Within DFT-LDA, HgCN2 in R-3m is found to have an elastic Debye temperature of 214.0 K.
ordered Hg0.75Zn0.25S in R3m was studied in Stillinger-Weber (force field), where its lowest optical phonon at the zone centre (negative if imaginary) equals 39.27 cm⁻¹.
Within hybrid DFT (HSE06), TiPtAuCu in I-4m2 is found to have a density of states within about 0.2 eV of the Fermi level of 0.324 states/eV per atom and a mean Fermi velocity of 2.748 10⁵ m/s.
Within hybrid DFT (HSE06), SrLaAg2Ge2 (strontium lanthanum silver germanide) in P-3m1 (remark: doubtful: it relaxed to a cell whose proportions differ from the given one's by over 8%) is found to have a lowest optical phonon at the zone centre (negative if imaginary) of 53.07 cm⁻¹.
Within DFT (PBEsol), CaMgSeS in Amm2 (-3.6% uniaxial strain along [010], other dimensions held) is found to have a lowest optical phonon at the zone centre (negative if imaginary) of -91.86 cm⁻¹.
Within DFT (PBEsol), MgZr3Zn2NiAl2 in Amm2 is found to have a density of states within about 0.2 eV of the Fermi level of 0.352 states/eV per atom, a shear modulus (Hill average) of 72.59 GPa, a Young's modulus (Hill average) of 180.4 GPa, a Poisson's ratio (Hill average) of 0.243, a longitudinal speed of sound in a polycrystal of 6.018 km/s and a transverse speed of sound in a polycrystal of 3.508 km/s.
Within MACE-MPA-0 (machine-learned potential), CGe2Si5 in P3m1 (+0.75% shear strain between [11-20] and [1-100]) is found to have an energy relative to the unstrained cell of 0.123 meV/atom and a shear stress of 0.281 GPa.
CsRb2YI6 (cesium rubidium yttrium iodide) in R3 was studied in DFT (r2SCAN) (remark: without LO-TO splitting), where its highest zone-center phonon equals 153 cm-1.
Within DFT-LDA, intermetallic LaPt2Al3 in P6/mmm is found to have a formation energy of -0.99 eV/atom.
MoCu3 in Pmmm was studied in DFT-LDA, where its mean Fermi velocity equals 3.729 10⁵ m/s.
Within hybrid DFT (HSE06), ordered Ga0.25Al0.75P0.5As0.5 in Pmm2 (at 3 GPa) is found to have a calculated band gap of 2.05 eV.
Within rSCAN, BeAl2SiN4 in I-42m is found to have a calculated smallest direct gap of 4.058 eV.
Within DFT (r2SCAN), intermetallic PdPt2Pb2 in R-3m is found to have a formation energy of -0.20 eV/atom.
ordered In0.25Ga0.75P0.75Sb0.25 in P3m1 was studied in DFT (PBEsol), where its elastic constant C44 equals 30.61 GPa, its Poisson's ratio (Hill average) equals 0.273, its Vickers hardness (empirical estimate) equals 5.416 GPa, its longitudinal speed of sound in a polycrystal equals 4.906 km/s, its transverse speed of sound in a polycrystal equals 2.742 km/s and its elastic Debye temperature equals 317.6 K.
AuInS2 (gold indium sulfide) in R-3m was studied in r2SCANh, where its calculated smallest direct gap equals 2.095 eV.
Experiment gives Au3Cu (Pm-3m) a volume of 15.76 Å³/atom (diffraction). Au3Cu in Pm-3m was studied in hybrid DFT (HSE06), where its volume equals 16.3 Å³/atom.